Measurements on unstrained Mg (P63/mmc) find a band gap of 0 eV (a metal, no gap). PW91 predicts that hcp Mg [P63/mmc] (+2% biaxial strain in the (0001) plane, other dimensions held) has a computed band gap E_g of 0.0 eV.
GFN1-xTB (tight binding) predicts that MoS8WZr2 [P3m1] (uniaxial strain ε = +0.75% along [1-100]) (remark: doubtful: it relaxed to a cell whose proportions differ from the given one's by over 8%) has an energy relative to the unstrained structure of 0.377 meV/atom and a stress along the uniaxial loading direction (positive for tension) of 0.835 GPa.
PBE predicts that Al4As3P [I-42m] has a computed band gap E_g of 1.4 eV.
PBE+D3(BJ) predicts that AuInSSe [R3m] has a density of states within about 0.2 eV of the Fermi energy of 0.456 states/eV per atom and a ⟨v_F⟩ of 5.613 10⁵ m/s.
LDA predicts that CuGaO2 [I4mm] (at 16 GPa) has a ⟨v_F⟩ of 6.379 10⁵ m/s.
PBEsol predicts that Ba2SnTiO6 [P4/mmm] (+3% biaxial strain in the (110) plane) has a cell length a of 5.767 angstrom, a lattice constant c of 4.195 angstrom, a volumetric mass density of 6.400 g/cm3, an average nearest-neighbor distance ⟨d_NN⟩ of 2.187 angstrom, a minimum distance from Sn to its nearest neighbors of 2.048 angstrom and a largest Sn–ligand distance in the first coordination shell of 2.143 angstrom.
rigid-ion Morse (force field) predicts that Ge2O8SiSn [Immm] has a volume of 10 Å³ per atom.
PET-OMat-S (machine-learned potential) predicts that TaNbRu2 [P4/mmm] has a softest optical mode frequency at q = 0 (negative if unstable) of 107.3 cm⁻¹.
PBE+D3(BJ) predicts that HfSSe [P3m1] ((0001) in-plane biaxial strain of -0.5%) (remark: without LO-TO splitting) has a highest-frequency Γ mode without LO–TO splitting of 307 cm⁻¹.
PBEsol gives GeO8Sn3 [C2/m] (uniaxial strain ε = -2.4% along [010]) a cell length a of 9.393 angstrom, a b-axis length of 6.127 angstrom, a lattice constant c of 4.755 angstrom, a volumetric mass density of 6.757 g/cm3, an average nearest-neighbor distance ⟨d_NN⟩ of 1.960 angstrom and a minimum distance from Sn to its nearest neighbors of 2.016 angstrom.
vdW-DF-cx predicts that NaSi [Fm-3m] has a density of states within about 0.2 eV of the Fermi energy of 0.760 states/eV per atom, a ⟨v_F⟩ of 6.333 10⁵ m/s and a total-energy difference E − E_C2/c of 891.5 meV/atom.
MACE-MPA-0 (machine-learned potential) predicts that As4B3Ga [P3m1] has an enthalpy of formation of 0.1 eV atom⁻¹.
PBEsol predicts that COSnSr [P3m1] (remark: without LO-TO splitting) has a highest-frequency Γ mode without LO–TO splitting of 517 cm⁻¹.
SevenNet-0+D3(BJ) (machine-learned potential) predicts that orthorhombic dicalcium silicide (uniaxial strain ε = -1% along [010]) has an energy relative to the unstrained structure of 0.258 meV/atom and a stress along the uniaxial loading direction (positive for tension) of -0.315 GPa.
PBE gives GaAlAsSb [P3m1] (+0.8% uniaxial strain along [0001]) an average transverse strain of -0.132 %.
PBEsol predicts that C2GaV [Cm] has a CBM effective mass of 1.53 m0.
In the lab, AuSn (P63/mmc) shows a volume of 22.35 Å³/atom (diffraction). PBE predicts that δ-AuSn [P63/mmc] has a volume of 24 Å³ per atom.
r²SCAN gives Cu3AsSe4 [I-42m] (-0.75% uniaxial strain along [001]) a density of states within about 0.2 eV of the Fermi energy of 0.282 states/eV per atom.
PBE+D2 gives selenium [Pm-3m] a density of states within about 0.2 eV of the Fermi energy of 0.483 states/eV per atom and a ⟨v_F⟩ of 16.28 10⁵ m/s.
r²SCAN gives F5KMnPd [Imma] a net magnetic moment μ of 0.0 μB per atom.
PBE predicts that ZrRuC [P-62m] has an elastic constant C33 of 380.7 GPa and an elastic constant C44 of 135.1 GPa.
LDA gives Na6MnCl8 [Fm-3m] (remark: doubtful) a hole conductivity effective mass (directional harmonic mean) of 3.889 m0.
Experiment gives CaF2 (Fm-3m) a smallest direct gap of 12.1 eV (far-UV reflectance). vdW-DF predicts that calcium fluoride [Pmc21] has a computed direct band gap of 6.560 eV.
PBE gives C4Ge4PbSi7 [P3m1] (P = 2.5 GPa) a density of states within about 0.4 eV of the Fermi energy of 0.265 states/eV per atom.
PBE gives FeN6Sc5 [P-3m1] (remark: doubtful) a density of states within about 0.4 eV of the Fermi energy of 0.221 states/eV per atom and a spin polarization near E_F of -83.50 %.
TPSS predicts that In3As2Sb [I-4m2] has an enthalpy of formation of -0.1 eV atom⁻¹.
SevenNet-0 (machine-learned potential) gives Ir3NiSi4 [Pm] a Voigt–Reuss–Hill shear modulus of 43.40 GPa and an aggregate Young's modulus Y (VRH) of 120.0 GPa.
In the lab, SnO2 (P42/mnm) shows a band gap of 3.5 eV (rutile). HSE06@PBE predicts that rutile SnO2 [P42/mnm] has a computed band gap E_g of 2.7 eV.
PBEsol predicts that Cd2SeTe2Zn [P3m1] has a softest optical mode frequency at q = 0 (negative if unstable) of 30.70 cm⁻¹.
r²SCAN predicts that AlGaInO6Y [R3] ((0001) in-plane biaxial strain of +0.5%) has a strain perpendicular to the (0001) plane of -0.410 %.
HSE06@PBE predicts that AsGa2InP2 [Imm2] has a computed direct band gap of 1.162 eV.
GFN1-xTB (tight binding) gives C4MoSi3 [P3m1] a volume of 12 Å³ per atom.